{"formula": "hexagonal gallium mononitride (GaN)", "sg": "P6₃/mmc", "case": "at 1.5 GPa", "xc": "GW (G0W0@PBEsol)", "computed minimum direct energy gap [eV]": 2.881, "lab value": "GaN (wurtzite, P63mc) at ambient pressure: band gap 3.4 eV (optical)"}
{"formula": "La2YLuO6", "sg": "P3m1", "case": "P3m1 order with 30% unlike pairs", "xc": "HSE06@PBE", "remark": "doubtful", "computed bandgap energy [eV]": 5.36}
{"formula": "Hg3SeTe2", "sg": "P3m1", "case": "on the lattice of Cd3SeTe2", "xc": "PBE", "remark": "doubtful", "elastic stiffness c44 [GPa]": 11.05, "Poisson's ratio (Voigt–Reuss–Hill average)": 0.370, "longitudinal acoustic velocity (polycrystalline average) [km/s]": 2.716, "vt (polycrystal) [km/s]": 1.235, "Debye temperature from elastic constants [K]": 127.9}
{"formula": "hexagonal cadmium(II) telluride (CdTe)", "sg": "P6₃/mmc", "xc": "AM05", "mean Fermi speed [10⁵ m/s]": 4.587}
{"formula": "C14 Laves phase TiFe₂", "sg": "P6₃/mmc", "case": "ε_biax = -3% in the (0001) plane", "xc": "LAK", "remark": "doubtful", "density of electronic states g(E) within roughly 0.4 eV on either side of the Fermi level [states/eV per atom]": 0.576, "spin polarization near the Fermi level [%]": -2.63, "maximum site-projected spin moment [Bohr magnetons]": 2.379, "lab value": "TiFe2 (P63/mmc): ordered moment 1.4 μB (for Fe, the largest, on the 6h site, at 4 K)"}
{"formula": "trigonal Ga₂InP₃", "sg": "P3m1", "xc": "GLLB-SC", "hole conductivity effective mass (directional harmonic mean) [m₀]": 0.245}
{"formula": "monoclinic barium gallate (BaGa₂O₄)", "sg": "Cc", "xc": "PBEsol", "hole conductivity effective mass (directional harmonic mean) [m₀]": 1.395}
{"formula": "monoclinic WMo₅N₆", "sg": "C2/m", "xc": "PET-MAD-S 1.6 (machine-learned potential)", "wavenumber of the lowest-lying optical phonon at the Brillouin zone centre (negative if imaginary) [cm⁻¹]": 98.48}
{"formula": "rhombohedral Zn₃InAlO₆", "sg": "R3m", "xc": "r2SCAN", "remark": "without LO-TO splitting", "highest Γ-point phonon frequency [cm⁻¹]": 697}
{"formula": "WNiCuAl", "sg": "P4mm", "xc": "EAM (force field)", "remark": "doubtful: it relaxed to a cell whose proportions differ from the given one's by over 8%", "V/N [A^3/atom]": 14.0}
{"formula": "trigonal dicalcium nitride hydride (Ca₂NH)", "sg": "P3̄m1", "case": "uniaxial [0001] strain of -2%", "xc": "PET-OMat-S+D3(BJ) (machine-learned potential)", "E_strain [meV/atom]": 2.189, "axial stress under uniaxial loading (tensile positive) [GPa]": -2.247}
{"formula": "orthorhombic BC₂N", "sg": "Pmm2", "xc": "GW (G0W0@PBE)", "computed minimum direct energy gap [eV]": 3.328}
{"formula": "CrMnSe2", "sg": "P4/mmm", "xc": "LDA", "total magnetic moment per atom [μ_B/atom]": 1.90}
{"formula": "hexagonal PdRuGe", "sg": "P6₃/mmc", "xc": "LDA", "density of electronic states g(E) within roughly 0.2 eV on either side of the Fermi level [states/eV per atom]": 0.784}
{"formula": "TaSnPtS6", "sg": "P3m1", "case": "-2% uniaxial strain along [1-100]", "xc": "PBEsol+SOC", "density of electronic states g(E) within roughly 0.2 eV on either side of the Fermi level [states/eV per atom]": 0.226}
{"formula": "tetragonal iron monosulfide (FeS)", "sg": "P4/nmm", "xc": "LDA", "density of electronic states g(E) within roughly 0.2 eV on either side of the Fermi level [states/eV per atom]": 0.503, "mean Fermi speed [10⁵ m/s]": 3.240}